PBEsol+SOC predicts that Co2NiAl2 [No. 160] has a net magnetization of 0.40 μB per atom. LAK gives LaMnFeSn2 [I-4m2] (remark: not the ground state) a net magnetization of 1.34 μB per atom. HISS predicts that FePtNi10 [No. 12] (uniaxial strain ∥ [010]: -2.4%, transverse dimensions constant) has a net magnetization of 1.04 μB per atom. DFT (PBEsol) predicts that Co2Ni4In2BC [I4/mmm] has a net magnetization of 0.11 μB per atom. DFT (PBEsol) gives L12 Mn3Ge (-1.2% [001] uniaxial strain) a net magnetization of 1.25 μB per atom. Experiment gives unstrained Mn3Ge (D0_22, I4/mmm) a saturation moment per atom of 0.23 μB (298 K, composition Mn3.4Ge). r²SCAN+rVV10 predicts that full-Heusler MnCo2Ge ((001) biaxial strain, ε_∥ = -4.5%, ε_⊥ = 0) has a net magnetization of 1.25 μB per atom. Experiment gives unstrained MnCo2Ge (Fm-3m) a saturation moment per atom of 1.272 μB (polycrystal, saturation magnetisation from M-H loops at 5 K). r2SCAN meta-GGA gives FeRh2In [No. 166] ((0001) biaxial strain, ε_∥ = +2%, ε_⊥ = 0) (remark: not the ground state) a net magnetization of 0.00 μB per atom. PBE0 gives RbFeO6Cl [No. 149] a net magnetization of 0.22 μB per atom. DFT-LDA predicts that SrFe2Sb2 [No. 164] has a net magnetization of 0.84 μB per atom. r2SCAN meta-GGA predicts that CsVTe2 [No. 15] has a net magnetization of 0.50 μB per atom. mBJ predicts that Ba2LaRuO6 [No. 148] (uniaxial strain ∥ [0001]: +2%, transverse dimensions constant) (remark: not the ground state) has a net magnetization of 0.30 μB per atom. HSE06 hybrid DFT predicts that MnAlF5 [Immm] (+1.6% biaxial strain in the (100) plane) has a net magnetization of 0.71 μB per atom. rSCAN predicts that MnRhPtGa [No. 216] (fixed MnRhPtAl cell) has a net magnetization of 1.23 μB per atom. HISS gives inverse Heusler Fe2CoSi [F-43m] (-0.75% biaxial strain in the (001) plane) (remark: doubtful: the cells may be in different spin or electronic states, so their differences needn't come from the stated change) a net magnetization of 1.75 μB per atom. When unstrained Fe2CoSi (inverse Heusler Xa (Hg2CuTi type), F-43m) is measured, the saturation moment per atom is 1.248 μB. DFT (PBEsol) gives FeNi2Se4 [C2/m] (remark: doubtful: it relaxed to a cell whose proportions differ from the given one's by over 8%) a net magnetization of 0.09 μB per atom. WC predicts that MnFeGa2 [Fm-3m] has a net magnetization of 0.78 μB per atom. HSE06 hybrid DFT predicts that Fe3GaSi2 [No. 191] ((0001) plane strained biaxially by +1.6%) has a net magnetization of 0.00 μB per atom. r2SCAN meta-GGA predicts that CoNi3 [No. 123] has a net magnetization of 0.99 μB per atom. As measured, CoNi3 (Fm-3m) has a saturation moment per atom of 0.9 μB (extrapolated to 0 K and infinite field, magnetic induction). WC predicts that TaCoIrAl [No. 47] (fixed TaRuIrAl cell) has a net magnetization of 0.24 μB per atom. WC predicts that CrRh4 [No. 87] (+0.5% [100] uniaxial strain) has a net magnetization of 0.33 μB per atom. HSE03 predicts that TiMnSn2O8 [No. 71] has a net magnetization of 0.25 μB per atom. r2SCAN meta-GGA gives BaMnSO [P21/m] a net magnetization of 0.00 μB per atom. HSE06 hybrid DFT predicts that TaNiCuAl [No. 216] (fixed TaIrCuAl cell) has a net magnetization of 0.00 μB per atom. BLYP predicts that VPd2Cu [No. 139] has a net magnetization of 0.00 μB per atom.